Simulation summary

We ran PBEsol on V2W (Fd-3m) (constrained to the TaV2 lattice) and found that its density of electronic states g(E) within roughly 0.2 eV on either side of the Fermi level is 0.557 states/eV per atom.

When B3 BeTe is calculated with PET-OMAD-S (machine-learned potential) (remark: without LO-TO splitting), the ω_max(Γ) is 468 1/cm. In the lab, BeTe (F-43m) shows a highest zone-centre phonon of 461 cm⁻¹ (film, Raman scattering).

We ran PBEsol on ordered AlP0.5As0.5 (P-4m2) (+4.5% (001) biaxial strain) and found that its strain along the (001) plane normal is -4.887 %.

When Ba (Im-3m) is calculated with PBE, the density of electronic states g(E) within roughly 0.2 eV on either side of the Fermi level is 1.238 states/eV per atom, the average Fermi velocity is 4.005 10⁵ m/s, the ħω_p (directional average) is 3.065 eV and the ρ0λ averaged over transport directions is 22.41 10⁻¹⁶ Ω m².

When B32 ZnLi (applied [001]–[110] shear of +5.4%) is calculated with PBEsol, the electron-phonon coupling constant λ is 0.438 and the mean free path of electrons at 300 K is 11.50 nm.

We ran PBEsol on cubic CdTe (F-43m) (external pressure of 4 GPa) and found that its cell volume per atom is 31.3 A^3/atom. As measured, CdTe (F-43m) at ambient pressure has a volume of 34.01 Å³/atom (diffraction).

When Li2CN2 (I4/mmm) (external pressure of 9 GPa) is calculated with PBEsol, the cell parameter a is 3.400 Å, the unit-cell parameter c is 8.698 Å, the density is 1.780 g/cm³, the mean nearest-neighbour distance is 1.514 Å, the minimum distance from N to its nearest neighbors is 1.225 Å and the maximum first-shell N–neighbour separation r_max is 1.225 Å. Experimentally, Li2CN2 (tetragonal, I4/mmm) at ambient pressure has a = 3.69, c = 8.67 Å and a density of 1.51 g/cm³.

When Ge5C3 (P-43m) is calculated with r2SCAN, the enthalpy of mixing ΔH_mix with respect to pure Fd-3m germanium and Fd-3m carbon is 577.2 meV per atom.

We ran PBE on CaNi2Si2 (I4/mmm) and found that its cell volume per atom is 15.5 A^3/atom.

When alpha-GeTe is calculated with AM05, the cell volume per atom is 26.4 A^3/atom. As measured, GeTe (Fm-3m) has a volume of 27.27 Å³/atom (diffraction).

When AuKTe (P6_3/mmc) is calculated with LDA, the formation energy is -0.66 eV atom⁻¹.

When CoLiSe2 (R-3m) is calculated with PBEsol (remark: without LO-TO splitting), the ω_max(Γ) is 271 1/cm.

When ordered In0.5Ga0.5P (R-3m) is calculated with r2SCAN, the density of electronic states g(E) within roughly 0.2 eV on either side of the Fermi level is 0.508 states/eV per atom, the average Fermi velocity is 6.895 10⁵ m/s, the ħω_p (directional average) is 6.689 eV, the Drude ħω_p (ab-plane component) is 6.669 eV, the bare c-axis plasma frequency ωp,c is 6.728 eV and the ρ0λ averaged over transport directions is 9.415 10⁻¹⁶ Ω m².

We ran PET-OMAD-S (machine-learned potential) on ordered Ga0.75Al0.25P (P-4m2) and found that its cell volume per atom is 20.2 A^3/atom.

When NaN3 (R-3m) is calculated with LDA, the electron band mass is 1.36 m0.

When BeZnS2 (P3m1) (+1% uniaxial strain along [0001]) is calculated with PBEsol, the cell volume per atom is 16.8 A^3/atom.

When Ga2NP (R3m) (constrained to the Al2NP lattice) is calculated with PBEsol, the density of electronic states g(E) within roughly 0.2 eV on either side of the Fermi level is 0.082 states/eV per atom.

When ceria (CeO2) (Fm-3m) (+2% uniaxial strain along [111], other dimensions held) is calculated with SevenNet-0 (machine-learned potential), the E_strain is 3.696 meV per atom and the uniaxial stress (tension positive) is 4.255 GPa.

When zinc-blende CdS (+2.4% (001) biaxial strain) is calculated with HSE06, the calculated band gap is 1.71 eV. In experiments on unstrained CdS (zincblende, F-43m), the band gap is 2.4 eV (300 K, direct).

When Cu3Pt (P-6m2) is calculated with PBEsol, the density of electronic states g(E) within roughly 0.2 eV on either side of the Fermi level is 0.349 states/eV per atom, the average Fermi velocity is 8.339 10⁵ m/s, the ħω_p (directional average) is 7.337 eV, the Drude ħω_p (ab-plane component) is 7.803 eV, the bare c-axis plasma frequency ωp,c is 6.301 eV and the ρ0λ averaged over transport directions is 7.883 10⁻¹⁶ Ω m².

We ran PET-OMAD-S (machine-learned potential) on InRbSe2 (R-3m) (remark: without LO-TO splitting) and found that its ω_max(Γ) is 184 1/cm.

When sphalerite ZnSe (external pressure of 1 GPa) is calculated with LDA, the calculated band gap is 1.35 eV. When ZnSe (F-43m) at ambient pressure is measured, the band gap is 2.6 eV (300 K).

We ran rev-vdW-DF2 on SrCP2 (R-3m) and found that its softest optical mode frequency at q = 0 (negative if unstable) is 114.7 1/cm.

When Zn3CdO4 (Pm-3m) is calculated with rSCAN (remark: doubtful: it includes the strain energy of another functional's geometry), the mixing enthalpy with respect to Fm-3m CdO and Fm-3m ZnO is 106.9 meV per atom.